Computed values

Q: What does PBE give for AgCuSe (space group P4/nmm) (remark: doubtful)?
A: The near-Fermi-level density of states (DOS, window half-width ≈ 0.2 eV) is 0.093 states/eV per atom.

Task: estimate the r²SCAN result for TiWTaC3 (space group P3m1) ((0001)-plane biaxial strain: -1.5%, cell clamped out of plane).
Answer: near-Fermi-level density of states (DOS, window half-width ≈ 0.2 eV) 0.319 states/eV per atom

Task: estimate the r²SCAN result for RuNiAl2 (space group P4/mmm) ((001) plane strained biaxially by +3%).
Answer: near-Fermi-level density of states (DOS, window half-width ≈ 0.2 eV) 0.319 states/eV per atom and Fermi-surface average of v_F 5.790 10⁵ m/s

Task: estimate the PBEsol result for Ti2BiAlO6 (space group P4/mmm) (remark: doubtful).
Answer: near-Fermi-level density of states (DOS, window half-width ≈ 0.2 eV) 0.113 states/eV per atom

Task: estimate the LDA result for Mn2Te3 (space group R-3c) (-1.6% biaxial strain in the (0001) plane).
Answer: near-Fermi-level density of states (DOS, window half-width ≈ 0.2 eV) 0.811 states/eV per atom and max. atomic spin moment m_s 2.286 μ_B

Task: estimate the PBE result for HfTa2Mo2C5 (space group C2/m) (sheared by +4.5% between the [100] and [010] axes).
Answer: near-Fermi-level density of states (DOS, window half-width ≈ 0.2 eV) 0.315 states/eV per atom, E(ε) − E(0) 17.27 meV atom⁻¹ and stress in shear 11.01 GPa

Task: estimate the PBEsol result for Ni2PtPd (space group P4/mmm).
Answer: near-Fermi-level density of states (DOS, window half-width ≈ 0.2 eV) 1.553 states/eV per atom, Fermi-surface average of v_F 2.632 10⁵ m/s, near-E_F spin polarization -68.49 % and max. atomic spin moment m_s 0.823 μ_B

Q: What does PBEsol give for Ni2InSb (space group P21) (pressurized to 3 GPa)?
A: The near-Fermi-level density of states (DOS, window half-width ≈ 0.2 eV) is 0.446 states/eV per atom.

Q: What does PBEsol give for Ge2SiC (space group P-4m2) ((001)-plane biaxial strain: +2%, cell clamped out of plane)?
A: The near-Fermi-level density of states (DOS, window half-width ≈ 0.2 eV) is 0.073 states/eV per atom, the E(ε) − E(0) is 9.318 meV atom⁻¹ and the mean in-plane stress (negative in compression) is 4.678 GPa.

Q: What does rSCAN give for NbTiMo2 (space group Fm-3m) (using the NbWMo2 cell parameters)?
A: The near-Fermi-level density of states (DOS, window half-width ≈ 0.2 eV) is 1.077 states/eV per atom and the Fermi-surface average of v_F is 5.150 10⁵ m/s.

Q: What does PBE give for Fe6GaSn (space group P-6m2) (spin polarisation off)?
A: The near-Fermi-level density of states (DOS, window half-width ≈ 0.2 eV) is 2.688 states/eV per atom and the E − E_FM (reference started ferromagnetic) is 425.4 meV per Fe atom.

Q: What does PBEsol give for HfNbO4 (space group P-4m2) (uniaxial strain ε = -1.5% along [100])?
A: The near-Fermi-level density of states (DOS, window half-width ≈ 0.2 eV) is 0.649 states/eV per atom, the E(ε) − E(0) is 2.296 meV atom⁻¹ and the uniaxial tensile stress (negative in compression) is -4.460 GPa.

Task: estimate the r²SCAN result for TiVGe4 (space group F222) (uniaxial strain ε = +1% along [010]).
Answer: near-Fermi-level density of states (DOS, window half-width ≈ 0.2 eV) 0.431 states/eV per atom, E(ε) − E(0) 1.148 meV atom⁻¹ and uniaxial tensile stress (negative in compression) 2.205 GPa

Q: What does PBE give for Al4N3As (space group Pmm2) (using the Ga4N3As cell parameters) (remark: doubtful: the k-mesh, or the interpolation on it, may be too coarse)?
A: The near-Fermi-level density of states (DOS, window half-width ≈ 0.2 eV) is 0.105 states/eV per atom.

Q: What does revPBE give for ZrMoN2 (space group P4/mmm) (using the ZrTiN2 cell parameters)?
A: The near-Fermi-level density of states (DOS, window half-width ≈ 0.2 eV) is 0.631 states/eV per atom and the Fermi-surface average of v_F is 5.231 10⁵ m/s.

Q: What does PBEsol give for YAsTeSe (space group R3m)?
A: The near-Fermi-level density of states (DOS, window half-width ≈ 0.2 eV) is 0.371 states/eV per atom and the Fermi-surface average of v_F is 3.892 10⁵ m/s.

Q: What does PBE give for AuBe5-type LuCu5 ((001) plane strained biaxially by +2%)?
A: The near-Fermi-level density of states (DOS, window half-width ≈ 0.2 eV) is 0.520 states/eV per atom.

Task: estimate the PBEsol result for Au (space group Fm-3m).
Answer: near-Fermi-level density of states (DOS, window half-width ≈ 0.2 eV) 0.284 states/eV per atom, Fermi-surface average of v_F 13.35 10⁵ m/s, shear modulus (VRH average) 23.89 GPa, Hill Young's modulus E_H 68.58 GPa, elastic stiffness constant C11 194.3 GPa and elastic stiffness constant C12 167.8 GPa
Experiment gives it a shear modulus of 28 GPa (fcc, polycrystal), a Young's modulus of 78 GPa (isotropic), a C11 of 186 GPa (fcc) and a C12 of 163 GPa (fcc, 298 K).

Q: What does SCAN give for CuGaAl (space group Pmmm)?
A: The near-Fermi-level density of states (DOS, window half-width ≈ 0.2 eV) is 0.309 states/eV per atom and the Fermi-surface average of v_F is 10.79 10⁵ m/s.

Task: estimate the r²SCAN result for Sc2PCl3 (space group P4/mmm) (on the lattice of Sc2PBr3).
Answer: near-Fermi-level density of states (DOS, window half-width ≈ 0.2 eV) 0.302 states/eV per atom

Q: What does WC give for L10 AuCu (space group P4/mmm) (at 3 GPa)?
A: The near-Fermi-level density of states (DOS, window half-width ≈ 0.2 eV) is 0.305 states/eV per atom.

Task: estimate the LDA result for Mg3SiSe (space group P3m1).
Answer: near-Fermi-level density of states (DOS, window half-width ≈ 0.2 eV) 0.089 states/eV per atom

Task: estimate the r²SCAN result for Cu (space group Fm-3m).
Answer: near-Fermi-level density of states (DOS, window half-width ≈ 0.2 eV) 0.283 states/eV per atom, Fermi-surface average of v_F 11.51 10⁵ m/s, shear modulus (VRH average) 57.33 GPa, Hill Young's modulus E_H 153.8 GPa, elastic stiffness constant C11 200.1 GPa and elastic stiffness constant C12 142.5 GPa
As measured, it has a shear modulus of 47 GPa (298 K), a Young's modulus of 117 GPa (bulk material), a C11 of 170 GPa (single crystal, 300 K, ultrasonic pulse-echo) and a C12 of 123 GPa (fcc, single crystal, 298 K).

Task: estimate the r2SCAN+rVV10 result for TaO2 (space group R-3m).
Answer: near-Fermi-level density of states (DOS, window half-width ≈ 0.2 eV) 0.801 states/eV per atom and Fermi-surface average of v_F 2.815 10⁵ m/s

Task: estimate the LDA result for Ge5Si2C (space group P3m1) (uniaxial strain ε = +1.5% along [11-20]) (remark: doubtful).
Answer: near-Fermi-level density of states (DOS, window half-width ≈ 0.2 eV) 0.064 states/eV per atom

Task: estimate the PBE result for RuSi2 (space group Fm-3m) (using the CoSi2 cell parameters).
Answer: near-Fermi-level density of states (DOS, window half-width ≈ 0.2 eV) 0.606 states/eV per atom, Fermi-surface average of v_F 6.398 10⁵ m/s, elastic stiffness constant C11 318.1 GPa, elastic stiffness constant C12 357.1 GPa and elastic stiffness constant C44 -43.81 GPa

Q: What does PBEsol give for Ti2ZrWSi4 (space group Pm)?
A: The near-Fermi-level density of states (DOS, window half-width ≈ 0.2 eV) is 0.542 states/eV per atom.

Q: What does PBEsol give for Pb2RuSnO6 (space group P4/mmm) (remark: doubtful)?
A: The near-Fermi-level density of states (DOS, window half-width ≈ 0.2 eV) is 0.357 states/eV per atom and the max. atomic spin moment m_s is 0.788 μ_B.

Q: What does PBE give for HfTaN2 (space group P-6m2) (uniaxial strain ε = +1.5% along [0001])?
A: The near-Fermi-level density of states (DOS, window half-width ≈ 0.2 eV) is 0.303 states/eV per atom, the Fermi-surface average of v_F is 5.018 10⁵ m/s, the E(ε) − E(0) is 3.853 meV atom⁻¹ and the uniaxial tensile stress (negative in compression) is 7.901 GPa.

Q: What does r2SCAN+rVV10 give for SnMoS2Se2 (space group P3m1) ((0001) plane strained biaxially by +1.6%)?
A: The near-Fermi-level density of states (DOS, window half-width ≈ 0.2 eV) is 0.150 states/eV per atom.

Task: estimate the LDA result for Ge4Sn (space group C2/m).
Answer: near-Fermi-level density of states (DOS, window half-width ≈ 0.2 eV) 0.020 states/eV per atom

Task: estimate the LDA result for HgSnSe3 (space group P3m1).
Answer: near-Fermi-level density of states (DOS, window half-width ≈ 0.2 eV) 0.562 states/eV per atom